crystal  symmetry  system  functional  remark  result  experimental value
SnZnO2  P4/nmm  -  SCAN  -  computed energy gap 1.5 eV  -
InB₂P₃  R3  -  HSE06@PBE  -  computed energy gap 1.2 eV  -
indium gallium aluminum selenide (InGa₂AlSe₄)  P3m1  +1% (0001) biaxial strain  HSE06@PBE  -  computed energy gap 1.3 eV  -
Si₂GeO₆  C222  +1.5% (001) biaxial strain  HSE06@PBE  -  computed lowest direct bandgap 6.611 eV  -
zinc-blende Si₀.₅Ge₀.₅  -  P = 3 GPa  GFN1-xTB (tight binding)  -  V/N 22 A^3/atom  -
ordered Ta₀.₅Nb₀.₅N  Pmm2  -  MACE-MPA-0 (machine-learned potential)  without LO-TO splitting  maximum zone-center phonon frequency (no LO-TO splitting) 582 1/cm  -
strontium vanadium niobium oxide (Sr₂VNbO₆)  P4/mmm  -  GGA-PBE  -  lattice constant a 5.639 Å; unit-cell edge length c 3.985 Å; ρ 5.440 g/cc; ⟨dNN⟩ 2.151 Å  -
zirconium diselenide  P3̄m1  -4.5% uniaxial deformation along [112̄0]  PBE+D3(BJ)  -  lattice constant a 3.714 Å; unit-cell edge length c 6.062 Å; ρ 5.875 g/cc; ⟨dNN⟩ 2.662 Å; shortest Zr–neighbor distance in the first coordination shell 2.662 Å; first-shell Zr bond distance (max.) 2.688 Å  unstrained ZrSe2 (P-3m1): density = 5.47 g/cm³; unstrained ZrSe2 (hexagonal, P-3m1): a = 3.774, c = 6.131 Å (single crystal)
NaLiMn2O4  Pmm2  -  GGA-PBE  doubtful: it includes the strain energy of another functional's geometry  heat of formation -1.8 eV/atom  -
ordered AlSe₀.₇₅S₀.₂₅  P3m1  +3% (0001) biaxial strain  PBE+D3(BJ)  -  total (electronic + ionic) dielectric constant 9  -
manganese zinc sulfide (MnZnS₂)  Cm  +1.5% (010) biaxial strain  PET-OMat-S (machine-learned potential)  -  V/N 22 A^3/atom  -
ordered Rb₀.₅Na₁.₅O  P6/mmm  -  GGA-PBE  -  ρ 2.935 g/cc; ⟨dNN⟩ 2.579 Å; lattice constant a 6.008 Å; unit-cell edge length c 3.375 Å; average distance from the Na site to its 2 nearest neighbors 2.420 Å  -
intermetallic Na₂In₃Sn₂Pb  Pmmm  -  GGA-PBEsol  doubtful: it includes the strain energy of another functional's geometry  heat of formation -0.1 eV/atom  -
MgO  Fm-3m  -  HSE03  -  computed energy gap 6.2 eV  band gap = 7.8 eV (rock-salt, approximate)
D022 NbAl3  I4/mmm  +1.5% biaxial strain in the (001) plane  MACE-MPA-0 (machine-learned potential)  -  strain energy per atom 8.062 meV/atom; average in-plane normal stress (+ tensile, − compressive) 5.392 GPa  -
L11 NiCu  -  -3.6% (0001) biaxial strain, out-of-plane dimension fixed  GGA-PBEsol  -  ⟨dNN⟩ 2.388 Å; shortest Ni–neighbor distance in the first coordination shell 2.388 Å; first-shell Ni bond distance (max.) 2.461 Å  -
Zr₃Ge₃Si₆N₁₆  P1  -  SCAN  -  computed energy gap 3.2 eV  -
PbVOF₄  Fdd2  -  r²SCAN  -  net magnetization 0.1 μB/atom  -
cubic double perovskite strontium chromium rhenium oxide  -  -2.4% (111) biaxial strain  GGA-PBEsol  doubtful  V/N 11 A^3/atom  -
lead cadmium zirconium telluride (PbCdZrTe₄)  R3m  -  SevenNet-l3i5 (machine-learned potential)  without LO-TO splitting  maximum zone-center phonon frequency (no LO-TO splitting) 185 1/cm  -
barium strontium lead oxide (BaSrPb₂O₆)  Imm2  +3% shear, axes [100] and [010]  GGA-PBEsol  -  ⟨dNN⟩ 2.252 Å; shortest O–neighbor distance in the first coordination shell 2.165 Å; first-shell O bond distance (max.) 2.194 Å  -
ilmenite-type manganese metagermanate  -  P = 20 GPa  LAK  -  hole conductivity effective mass (directional harmonic mean) 2.773 m0; highest spin magnetic moment among all atomic sites 4.474 Bohr magnetons  MnGeO3 (R-3): ordered moment = 4.6 μB (for Mn, at 4.2 K, by neutron diffraction, on a powder)
Ga₂NP  P3m1  -2.4% (0001) biaxial strain  GGA-PBEsol  -  N(E) within ~0.2 eV of EF 0.089 states/eV per atom; strain energy per atom 13.78 meV/atom; average in-plane normal stress (+ tensile, − compressive) -6.061 GPa  -
Hf₂TiS₃Se₃  P3m1  -  PBE+D3(BJ)  doubtful: the gap is so narrow that the bands may be crossed or inverted  computed energy gap 0.1 eV  -
rutile tin dioxide  -  -1.5% (001) biaxial strain  GGA-PBE  -  lattice strain perpendicular to the (001) planes 1.074 %  -
NbSe2  -  sheet, -1.2% biaxial strain in its plane  GFN1-xTB (tight binding)  -  lowest zone-centre optic mode frequency (negative when imaginary) 112.1 1/cm  -
InGaSSe  -  two-dimensional crystal, under an in-plane biaxial strain of -1.5%  LDA  doubtful  ionization energy 5.7 eV  -
TaO2F  P4/mmm  -  PET-MAD-S 1.6 (machine-learned potential)  -  V/N 15 A^3/atom  -
niobium tungsten telluride (NbWTe₄)  P6̄m2  +3.6% uniaxial deformation along [11̄00]  LDA  -  computed energy gap 0.0 eV  -
intermetallic Mn₂Fe₂PdNi₃  P4mm  -  PET-OMat-S (machine-learned potential)  -  heat of formation 0.0 eV/atom  -
intermetallic ScNbNi₂  Pm  +2.4% strain along [100], no Poisson relaxation  GGA-PBEsol  -  computed energy gap 0.0 eV  -
nickel indium selenide (Ni₈In₂Se)  P4/mmm  -  GGA-PBE  -  V/N 13 A^3/atom  -